First-principles data

| crystal | space group | case | method | remark | result | expt. |
|---|---|---|---|---|---|---|
| Ag3SBr | R3 | - | vdW-DF-cx | - | E_form -0.23 eV per atom | - |
| Cd4SSeTe2 | P3m1 | -1% uniaxial strain along [0001] | Stillinger-Weber (force field) | - | mean atomic volume 29.8 Å^3/atom | - |
| A7 Sb | - | at 1.5 GPa | GGA-PBE | doubtful: the k-mesh, or the interpolation on it, may be too coarse | DOS within ~0.2 eV of E_F 0.065 states/eV per atom | - |
| KNaH2 | P4/mmm | +1.5% shear strain between [110] and [001] | DFT-LDA | - | energy difference ΔE with respect to the unstrained lattice 0.174 meV per atom; shear stress 0.217 GPa | - |
| GeBi2Te4 | R3m | - | rVV10 | - | mean atomic volume 34.1 Å^3/atom | GeBi2Te4 (R-3m): volume 29.61 Å³/atom (diffraction) |
| Na3LiS4 | P3m1 | +2% biaxial strain in the (0001) plane, other dimensions held | GGA-PBEsol | - | energy difference ΔE with respect to the unstrained lattice 3.424 meV per atom; ⟨σ_∥⟩ (tension positive) 1.545 GPa | - |
| ZnGe2HfO5 | P3m1 | - | HSE | doubtful: the step to a band edge, which was taken from another method's bands, may not hold here | calculated E_g 1.45 eV | - |
| MnFePd3Ni3 | Amm2 | +1.5% biaxial strain in the (001) plane | RPBE | - | mean atomic volume 13.7 Å^3/atom | - |
| GeSi2N4 | P21/m | - | GGA-PBEsol | - | mean atomic volume 11.1 Å^3/atom | - |
| SnPS3 | P21/c | +1.5% biaxial strain in the (001) plane, other dimensions held | PBE0@PBE | - | calculated E_g 3.27 eV | - |
| Ga7Te10 | R32 | at 2 GPa | DFT-LDA | - | harmonic mean of the directional hole effective masses 1.448 mₑ | - |
| AlB2-type LuB2 | P6/mmm | -1% biaxial strain in the (0001) plane | r²SCAN | - | strain perpendicular to the (0001) plane 0.397 % | - |
| 33R-SiC | R3m | -2% uniaxial strain along [1-100] | GFN1-xTB (tight binding) | - | electron effective mass m* 0.57 mₑ | unstrained SiC (6H, P63mc): electron mass 0.69 m_e |
| GaAs | P63/mmc | - | r²SCAN | - | E_form 0.00 eV per atom | GaAs (F-43m): formation enthalpy -71 kJ/mol (298 K) |
| MoNiCuAl | Pmmm | - | GGA-PBEsol | - | a-axis length 3.657 Å; cell parameter along the b axis 3.697 Å; lattice parameter c 3.798 Å; theoretical density 7.926 g/cm3; mean nearest-neighbour distance 2.600 Å; shortest center-to-vertex distance in the Cu coordination polyhedron 2.600 Å | - |
| Cd2Zn3Se2Te3 | Cm | - | GGA-PBE | - | mean atomic volume 29.5 Å^3/atom | - |
| Ga5Sb4As | R3m | - | PET-OMat-S (machine-learned potential) | - | G_VRH 29.38 GPa; Young's modulus (Voigt–Reuss–Hill average) 72.75 GPa; stiffness matrix element C11 90.24 GPa; stiffness matrix element C12 27.16 GPa; stiffness matrix element C13 21.00 GPa; stiffness matrix element C33 98.00 GPa | - |
| ThBi2 | P4/nmm | at 4 GPa | r²SCAN | without LO-TO splitting | ω_max(Γ) 124 1/cm | - |
| Ba6GeN2Te | P-6m2 | - | GGA-PBE | - | mean atomic volume 33.9 Å^3/atom | - |
| KO3Br | R3m | +0.8% uniaxial strain along [1-100] | GGA-PBE | - | frequency of the lowest Γ-point optical mode (negative values denote imaginary frequencies) 68.30 1/cm; average ε_∞ 2.716; n_avg (long-wavelength limit, mean over directions) 1.648 | unstrained KO3Br (trigonal, R3m): refractive index 1.599 (at 589 nm, along c) |
| Zn4S3Se | Pm | - | Stillinger-Weber (force field) | - | mean atomic volume 20.6 Å^3/atom | - |
| Ga7AlP3As5 | Cm | - | MACE-MPA-0 (machine-learned potential) | - | E_form -0.40 eV per atom | - |
| Li2La2Si3O10 | I4/mmm | - | r²SCAN | - | calculated E_g 3.23 eV | - |
| NiCu | Pm-3m | - | EAM (force field) | - | mean atomic volume 12.1 Å^3/atom | - |